At the MACE-MPA-0 (machine-learned potential) level, Nb2CO (R-3m) shows a bulk modulus of 194 GPa. According to PET-OMat-S (machine-learned potential), ordered CsSn0.5Ge0.5Br0.5Cl2.5 (Pmmm, orthorhombic) has a bulk modulus of 24 GPa. In experiments on InP (F-43m), the bulk modulus is 71 GPa (from measured elastic constants). According to PET-MAD-S 1.6+D3(BJ) (machine-learned potential), cubic indium monophosphide (F-43m, cubic) has a bulk modulus of 67 GPa. At the PBEsol level, ordered Cd0.25Mg0.75O (Pm, monoclinic) shows a bulk modulus of 116 GPa. According to PBEsol, Sr2BaCl6 (P-6, hexagonal) has a bulk modulus of 42 GPa. At the Stillinger-Weber (force field) level, ordered Cd0.75Hg0.25S (P-43m, cubic) shows a bulk modulus of 63 GPa. At the PET-OMAD-S (machine-learned potential) level, Al2NP (P3m1, trigonal) shows a bulk modulus of 111 GPa. At the GFN1-xTB (tight binding) level, ordered AlAs0.125P0.875 (P3m1, trigonal) shows a bulk modulus of 69 GPa. According to EAM (force field), L10 PtPd has a bulk modulus of 269 GPa. At the MACE-MPA-0 (machine-learned potential) level, Ta2Si3C5 (I-4m2, tetragonal) shows a bulk modulus of 163 GPa. According to SevenNet-0+D3(BJ) (machine-learned potential), ordered Sb2Se0.75S2.25 (Pm, monoclinic) has a bulk modulus of 30 GPa. According to PET-MAD-S 1.6 (machine-learned potential), ordered In0.6Ga0.4As0.2Sb0.8 (Cm, monoclinic) has a bulk modulus of 46 GPa.